* HfTaNbN3 (space group P3m1): r2SCAN mean density of states in a window of roughly ±0.2 eV centred on E$_F$ 0.402 states/eV per atom
* monoclinic SrMgO$_4$ (space group C2, no. 5), (100) plane strained biaxially by +1.5%: HSE06 distance from oxygen to the furthest atom in its first coordination sphere 1.477 angstrom, strain perpendicular to the (100) plane -1.061 %
* Cd7STe6 (space group R3m): HSE06 ΔH$_f$ -0.59 eV/atom
* RuCo2Pt5Ni2 (space group P2/m): optB86b-vdW mean density of states in a window of roughly ±0.2 eV centred on E$_F$ 1.269 states/eV per atom, degree of spin polarisation around E$_F$ -36.68 %, largest atomic spin magnetic moment 1.790 μ_B
* cubic NbInF$_3$ (space group Pm$\bar{3}$m, no. 221), in the VInF$_3$ lattice: LDA (remark: doubtful: a missing or small moment may come from starting with too little spin, or none) mean density of states in a window of roughly ±0.4 eV centred on E$_F$ 0.903 states/eV per atom
* cubic magnesium iron hydride (space group Fm$\bar{3}$m, no. 225), strained +4.5% in shear between [110] and [001]: MACE-MPA-0 (machine-learned potential) (remark: without LO-TO splitting) ω$_{max}$(Γ) 1910 cm^-1; vs experimental value: unstrained Mg2FeH6 (Fm-3m): highest zone-centre phonon = 1873 cm⁻¹ (Raman and inelastic neutron scattering)
* B2PSb (space group R3m): r2SCAN bulk modulus K 128 GPa
* cubic LiMgAl$_4$ (space group F$\bar{4}$3m, no. 216): HSE06 calculated band-gap energy 0.00 eV
* orthorhombic sodium tetraselenophosphate (space group Pmn2$_1$, no. 31): r2SCAN (remark: doubtful) hole effective mass (harmonic mean over directions) 2.292 mₑ
* orthorhombic KCaNb$_2$O$_6$ (space group Cmmm, no. 65): GAM mean density of states in a window of roughly ±0.2 eV centred on E$_F$ 0.201 states/eV per atom
* cubic WSi (space group P2$_1$3, no. 198), uniaxial [111] strain of +1.5%: HSE06 calculated band-gap energy 0.00 eV
* tetragonal TaTiRu$_2$ (space group P4/mmm, no. 123): PBEsol mean density of states in a window of roughly ±0.2 eV centred on E$_F$ 1.001 states/eV per atom, average v$_F$ 3.223 10⁵ m/s